Simulation summary

Gd7Sc8VO16 [R-3m]
functional: r²SCAN
density: 5.42 g/cm³
energy above competing phases: 215 meV/atom
cohesive energy: 6.43 eV/atom
states at Fermi level: 0.22 per eV per atom

trigonal Ca7Mg4VO12 [P3m1], (11-20) face
functional: r²SCAN
surface energy: 1.2 J/m²

orthorhombic Ca3Cu12Sn16VO48 [Fmm2]
functional: HSE
volume: 11 Å³ per atom

tetragonal LiMg2AlSe4 [I-42m]
functional: a hybrid's calculation of manganese's light (HSE06 ΔSCF on r2SCAN+U's structure, scaled to measurement)
energy of Mn²⁺'s emission: 2.23 eV

triclinic Sc18In12Te36Cl [P-1], non-spin-polarized
functional: r2SCAN+rVV10
density: 5.44 g/cm³
cohesive energy: 4.01 eV/atom
states at Fermi level: 0.171 per eV per atom

orthorhombic Zr2Rh3Pd3 [Pmmm]
functional: r²SCAN
volume: 16 Å³ per atom

VCu2 [I4/mmm], (001) surface
functional: r²SCAN
surface energy: 1.8 J/m²

orthorhombic Nb36RhSi23 [Pmm2]
functional: r²SCAN
density: 7.12 g/cm³
energy above competing phases: 45 meV/atom
cohesive energy: 6.43 eV/atom
states at Fermi level: 0.55 per eV per atom